Crystal; Space group; System; experiment; Functional; Remark; Result
HfNb3PtIn; P1, no. 1; -; -; PET-MAD-S 1.6 (machine-learned potential); -; bulk modulus B0 151 GPa
copper tantalum selenide (Cu3TaSe4); P-43m, no. 215; -; -; LDA; -; E_f -0.29 eV/atom
HfZrRh2As2; R3m, no. 160; -; -; HSE06; doubtful: it includes the strain energy of another functional's geometry; E_f -1.28 eV/atom
CaBiAsO6; P312, no. 149; -; -; r2SCAN; -; "unit-cell edge length a 5.204 Å; cell parameter along the c axis 5.027 Å; crystal density 5.915 g cm⁻³; mean NN distance 1.939 Å; minimum distance from Ca to its nearest neighbors 2.401 Å; distance from calcium to the furthest atom in its first coordination sphere 2.401 Å"
BaAlInO4; P63, no. 173; -; -; PBEsol; doubtful; harmonic mean of the directional hole effective masses 2.568 mₑ
Cs2LiIrCl6; Fm-3m; -; -; PBEsol; -; E_f -1.44 eV/atom
Hf2ZrAlC4; Pmmm, no. 47; -; -; PBEsol; -; "average DOS within approximately ±0.2 eV of the Fermi level 0.387 states/eV per atom; GH 131.5 GPa; modulus of elasticity (Hill average) 329.9 GPa; ν_VRH 0.254; polycrystalline P-wave velocity 6.603 km s⁻¹; S-wave velocity of the polycrystalline material 3.792 km s⁻¹"
SrFeCoSi2; F222, no. 22; -; -; PBEsol; -; "unit-cell edge length a 5.590 Å; cell parameter along the b axis 5.591 Å; cell parameter along the c axis 10.28 Å; crystal density 5.346 g cm⁻³; mean NN distance 2.430 Å; mean Co–neighbor distance (4 nearest neighbors) 2.244 Å"
rock-salt TiC; Fm-3m; +1% uniaxial strain along [110]; unstrained TiC (Fm-3m): volume 10.13 Å³/atom (diffraction); PBEsol; -; volume per atom 10.0 A^3/atom
L12 NbRh3; -; -; -; AM05; -; "average DOS within approximately ±0.2 eV of the Fermi level 0.556 states/eV per atom; average Fermi velocity 5.324 10⁵ m/s"
Pt5Pb3; Cmmm; on the lattice of Rh5Pb3; -; r2SCAN; without LO-TO splitting; top zone-centre optical mode 173 1/cm
CsH2I; Pmmn, no. 59; +2.4% (001) biaxial strain, out-of-plane dimension fixed; -; PBEsol; without LO-TO splitting; top zone-centre optical mode 4069 1/cm
K5ClI4; Immm, no. 71; -; -; HSE06; -; maximum zone-centre vibrational frequency of the computational cell 140.0 1/cm
La3Cd; Pm-3m, no. 221; -; -; LDA; -; E_f -0.15 eV/atom
SnSi7; R3; +4.5% biaxial strain in the (0001) plane; -; r2SCAN; -; "energy difference ΔE with respect to the unstrained lattice 37.37 meV atom⁻¹; average in-plane normal stress (+ tensile, − compressive) 6.319 GPa"
ScCo2Sn; Fm-3m, no. 225; P = 5 GPa; ScCo2Sn (Fm-3m) at ambient pressure: volume 14.81 Å³/atom (diffraction); OFR2; -; volume per atom 14.0 A^3/atom
In4AlNSb4; R3m, no. 160; -; -; r2SCAN; without LO-TO splitting; top zone-centre optical mode 506 1/cm
Y2N; R-3m, no. 166; -; -; PBEsol; -; "product of resistivity and electron mean free path in the ab plane 12.10 10⁻¹⁶ Ω m²; ρλ along the c-axis 40.07 10⁻¹⁶ Ω m²"
RhNiSb; P4/nmm, no. 129; -; -; HSE06; -; calculated energy gap 0.00 eV
Cs2LiAlCl6; Fm-3m; at 1 GPa; -; GW (G0W0@HSE06); -; calculated energy gap 7.10 eV
LiAg3TiSeS3; R3m; -; -; PBEsol+U; -; bulk modulus B0 35 GPa
CuGa7; Fm-3m, no. 225; -; -; HSE12; -; average DOS within approximately ±0.2 eV of the Fermi level 0.254 states/eV per atom
kesterite-type copper zinc germanium sulfide; -; -; optical gap 1.85 eV (kesterite, powder, 298 K, direct-transition Tauc plot, synthesized with 5% sulfur excess, diffuse reflectance); LDA; -; calculated lowest direct band-gap energy E_dir 0.637 eV
TiZr2V; F-43m; on the lattice of TiNb2V; -; PBEsol+SOC; -; average DOS within approximately ±0.2 eV of the Fermi level 1.757 states/eV per atom
HfZrAsP; R3m, no. 160; -; -; MS-B86bl; -; E_f -1.27 eV/atom
Mg3SSe2; Immm, no. 71; (001)-plane biaxial strain: +1%; -; r2SCAN; -; volume per atom 19.7 A^3/atom
BaGa2Te4; Cccm, no. 66; -; -; BEEF-vdW; -; E_f -0.82 eV/atom
TiNi6Si4; P-6m2, no. 187; -; -; HSE12s; -; average DOS within approximately ±0.4 eV of the Fermi level 0.358 states/eV per atom
TiNb2AlC2; P63/mmc, no. 194; -; -; PBEsol; -; "elastic tensor component C33 337.1 GPa; elastic tensor component C44 157.3 GPa; ν_VRH 0.227; polycrystalline P-wave velocity 7.875 km s⁻¹; S-wave velocity of the polycrystalline material 4.678 km s⁻¹; Debye temperature from elastic constants 658.7 K"
lithium hexafluorosilicate (Li2SiF6); P-31m, no. 162; -; -; vdW-DF2; -; calculated energy gap 7.98 eV
RbPtO6Cl; P312; -0.5% uniaxial strain along [0001]; -; HSE06; -; calculated energy gap 3.29 eV
ZrNiSb; P63mc, no. 186; -; -; PET-OMat-S (machine-learned potential); without LO-TO splitting; top zone-centre optical mode 206 1/cm